Simulation summary

At the SCAN level, BaSrMo2O6 (P4/mmm) (-3.6% isotropic strain within the (001) plane) shows a DOS within ~0.2 eV of EF of 0.342 states/eV per atom. According to DFT (PBEsol), LaCuGa2 (Cmmm) (at 9 GPa) has a DOS within ~0.2 eV of EF of 0.725 states/eV per atom. According to vdW-DF-cx, InGa4PSb4 (R3m) (+2% isotropic strain within the (10-10) plane) has a DOS within ~0.2 eV of EF of 0.071 states/eV per atom. In experiments on Mn (I-43m), the ordered moment is 1.9 μB (for Mn). At the MS2 level, Mn (Im-3m) shows a DOS within ~0.2 eV of EF of 1.525 states/eV per atom, a mean carrier speed at the Fermi energy of 4.285 10⁵ m/s and a maximum local spin moment of 0.000 μ_B. According to SCAN, NbNiSi4 (F222) has a DOS within ~0.2 eV of EF of 0.664 states/eV per atom. According to rSCAN, AgCu2Sn (P-6m2) (-1.6% isotropic strain within the (0001) plane) has a DOS within ~0.2 eV of EF of 0.404 states/eV per atom and a mean carrier speed at the Fermi energy of 10.02 10⁵ m/s. At the DFT-LDA level, Hf3Cu4Ge2 (P-62m) shows a DOS within ~0.2 eV of EF of 0.315 states/eV per atom. According to r2SCAN meta-GGA, B2 CoGa (Pm-3m) has a DOS within ~0.2 eV of EF of 0.524 states/eV per atom and a mean carrier speed at the Fermi energy of 2.780 10⁵ m/s.